Calculated properties

TaCaSbO6 [F-43m] was studied in DFT (PBEsol), where its V/N equals 13.3 Å3/atom.
TaSi7C8 [P3m1] was studied in DFT (PBE), where its mass per unit volume equals 4.467 g/cm^3, its mean NN distance equals 1.912 angstrom, its a equals 3.128 angstrom, its c-axis length equals 20.78 angstrom and its average distance from the Ta site to its 4 nearest neighbors equals 2.074 angstrom.
A 2D sheet of GaNaSSe (on the lattice of InGaSSe) was studied in DFT (PBE) (remark: without LO-TO splitting), where its highest-frequency Γ mode without LO–TO splitting equals 218 1/cm.
Within PET-OMAD-S (machine-learned potential), AlCu intermetallic [P4/mmm] (+1% biaxial strain in the (110) plane) (remark: doubtful: it relaxed to a cell whose proportions differ from the given one's by over 8%) is found to have a V/N of 13.2 Å3/atom. When unstrained AlCu (C2/m) is measured, the volume is 14.03 Å³/atom (diffraction).
VNbCP [R3m] was studied in PET-OMAD-S (machine-learned potential), where its shear modulus (VRH average) equals 93.44 GPa, its VRH Young's modulus equals 244.4 GPa, its c11 equals 327.6 GPa, its c12 equals 122.5 GPa, its c13 equals 173.6 GPa and its c33 equals 318.1 GPa.
Within BLYP, TiMoN2 (titanium molybdenum nitride) [Pmm2] is found to have a N(E) within ~0.2 eV of E_F of 0.095 states/eV per atom.
Within PBE+D3(BJ), ordered SnS1.5Se0.5 [P21/m] (-0.75% biaxial strain in the (001) plane) is found to have a V/N of 23.1 Å3/atom.
Mg6SnZnSe8 (magnesium tin zinc selenide) [C2/m] was studied in PW91, where its computed direct gap E_g,dir equals 1.440 eV.
Ga2In4P3As3 [Cm] (-2% uniaxial strain along [001]) was studied in DFT (PBEsol), where its computed bandgap equals 0.24 eV.
zinc telluride [P63mc] (+2% biaxial strain in the (0001) plane, other dimensions held) was studied in DFT-LDA, where its total energy per atom referenced to zero strain equals 8.009 meV atom⁻¹ and its half-trace of the in-plane stress tensor (compression negative) equals 2.196 GPa.
A 2D sheet of In5GaSe6 (indium gallium selenide) (+2.4% biaxial strain in its plane) was studied in DFT-LDA, where its computed direct gap E_g,dir equals 1.316 eV.
Within DFT-LDA, a 2D sheet of ordered In0.75Ga0.25Te (remark: doubtful) is found to have an electron affinity of 4.15 eV.